Calculated properties

SOGGA11 predicts that Ag substituting for Sr (4-fold site) in SrHfO3 in Cmcm (1 in 8) has a substitution energy of 6.70 eV.
GGA-PBEsol gives the (101) surface of SrFe2P2 in I4/mmm (10.7 Å film) a net magnetic moment of 0.25 μB/atom.
LDA gives a (110)-oriented film of Zn2ZrMg (approximately 12 Å thick, with Ag on the outermost Mg sites) a density of states within about 0.2 eV of the Fermi level of 0.581 states/eV per atom.
SCAN gives NbRb3Se3Te in Cmc21, orthorhombic (remark: doubtful: it includes the strain energy of another functional's geometry) a formation energy of -1.19 eV/atom.
rVV10 predicts that ZrSnPt3Se10 in P3m1 has a density of states within about 0.4 eV of the Fermi level of 0.223 states/eV per atom.
LDA gives Cu4MoTaTi6 in I4/mmm, tetragonal (remark: doubtful: it includes the strain energy of another functional's geometry) a formation energy of -0.05 eV/atom.
LDA predicts that In2CaSr2As4 (110) in C2/m, monoclinic (8.1 Å thin film) (remark: doubtful: the gap is so narrow that the bands may be crossed or inverted) has a calculated band gap of 0.02 eV.
GGA-PBEsol predicts that the (110) surface of NiAu2Sn4 in C2/m (7.7 Å film) has a work function of 4.36 eV.
MACE-MPA-0 (machine-learned potential) gives a neutral Al antisite on the Rh site (AlRh) in Al3RhCa2 in P63/mmc, hexagonal (36-atom simulation cell, with respect to the elemental phases) a formation energy of 1.28 eV.
r²SCAN gives Na2Sb2SeS3 in Pm, monoclinic a volume of 23.8 Å³/atom.
HSE06 predicts that ZnMg2O3 in Ama2, orthorhombic has a lattice constant a of 5.591 Å, a lattice constant b of 7.901 Å, a lattice constant c of 7.869 Å, a density of 3.095 g/cm³, a mean distance to the nearest neighbour of 1.967 Å and a shortest distance between two atoms of 1.961 Å.
HSE06 predicts that CuZrGe (001) in P4/nmm, tetragonal (6.7 Å thin film) has a density of states within about 0.2 eV of the Fermi level of 0.624 states/eV per atom.
r²SCAN+D3(BJ) predicts that a sheet of GeBiTe3 in P-31m (1 layer) has an electron affinity of 4.09 eV.
HSE06 gives Ni substituting for Li (NiLi) (site 1 of 3) in β-TaLi3O4 (1 in every 12 substituted) a calculated widest gap near the Fermi level of 2.955 eV, a calculated gap between filled and empty levels of 2.955 eV, a net spin moment of the cell of 1 μB and a largest spin moment on one atom of 0.978 μB. Experimentally, undoped TaLi3O4 (C2/c) has a smallest direct gap of 4.85 eV (diffuse reflectance).
HISS+SOC gives a (10-10) film of V2W (about 11 Å thick ({211} on the underlying cubic axes), with Nb for the outermost V) a work function of 3.30 eV.
LDA predicts that a neutral Ag antisite on the Li site (AgLi) in AgIr2LiO6 in R3, rhombohedral (calculated in a cell of 40 atoms) has a density of states within about 0.4 eV of the Fermi level of 0.668 states/eV per atom.
HSE06 gives a neutral Al-on-Ti antisite in ScTi2Al4 in I4/mmm (28-atom cell) a density of states within about 0.4 eV of the Fermi level of 0.555 states/eV per atom.
PET-OMat-S (machine-learned potential) gives Zn substituting for Cu in CaCu2Si in P63/mmc (1 in 16) a substitution energy of 0.23 eV.
r²SCAN gives Pd4GeSi3 in Pm, monoclinic a density of states within about 0.4 eV of the Fermi level of 0.266 states/eV per atom.
GGA-PBEsol gives W substituting for Mo in MoPt2Si3 in Pmc21 (1 in 4) a density of states within about 0.4 eV of the Fermi level of 0.202 states/eV per atom.
HSE06 predicts that the (100) surface of SrMnPdAs2 in I-4m2 (8.3 Å film) (remark: doubtful) has a work function of 4.03 eV.
r²SCAN+SOC predicts that Al2AgZr2 (100) in P4/mbm, tetragonal (13.2 Å thin film) (remark: doubtful: it includes the strain energy of another functional's geometry) has a surface energy of 1.88 J/m2.
HSE06 predicts that the (100) surface of CsK4H5 in C2/m (11.7 Å film) has a surface energy of 0.29 J/m2.
LDA predicts that NiYb2BaO5 (100) in Immm, orthorhombic (3.7 Å thin film) has a density of states within about 0.2 eV of the Fermi level of 2.084 states/eV per atom, a spin polarisation near the Fermi level of -74.84 % and a largest spin moment on one atom of 0.975 μB.
HSE06 gives the (10-10) surface of Ta2Co3Sn in P63/mmc (8.6 Å film) a calculated band gap of 0.00 eV.
HSE06 gives CdS (11-20) in R3m, rhombohedral (10.3 Å thin film) a surface energy of 0.39 J/m2.
MS-B86bl gives Si substituting for Al (SiAl) in AlPd2Nb in P4/mmm, tetragonal (1 in every 8 substituted) (remark: doubtful: the average over energy may be far from the value at the Fermi level itself, and can even change the other way) a density of states within about 0.4 eV of the Fermi level of 0.605 states/eV per atom.
HSE06 gives As substituting for Sn (AsSn) in SnNiY in P31m, trigonal (1 in every 9 substituted) a density of states within about 0.4 eV of the Fermi level of 0.279 states/eV per atom.
SevenNet-l3i5 (machine-learned potential) predicts that Fe5Ir in Cmmm (remark: without LO-TO splitting) has a highest zone-center phonon frequency of 322 cm-1.
r²SCAN predicts that a neutral Ga antisite on the Rh site (GaRh) (next to 4 Ga and 8 Rh) in GaRh6Cr in P4/mmm, tetragonal (calculated in a cell of 32 atoms) has a density of states within about 0.4 eV of the Fermi level of 0.886 states/eV per atom, a spin polarisation near the Fermi level of 18.65 %, a net spin moment of the cell of 4.633 μB and a largest spin moment on one atom of 2.350 μB.
GGA-PBEsol predicts that a neutral Ni vacancy (12-fold site) in LaNi6Si4 in P-6m2 (33-atom cell) has a density of states within about 0.4 eV of the Fermi level of 0.582 states/eV per atom.
r²SCAN+D3(BJ) gives Zr2TiPtS8 in P2/m an onset of strong absorption (10 per μm) of 1.336 eV, a reflectance at 589 nm of 39.76 %, a refractive index at 589 nm of 4.105, an extinction coefficient at 589 nm of 1.094, a refractive index at 193 nm of 1.966 and an extinction coefficient at 193 nm of 1.726.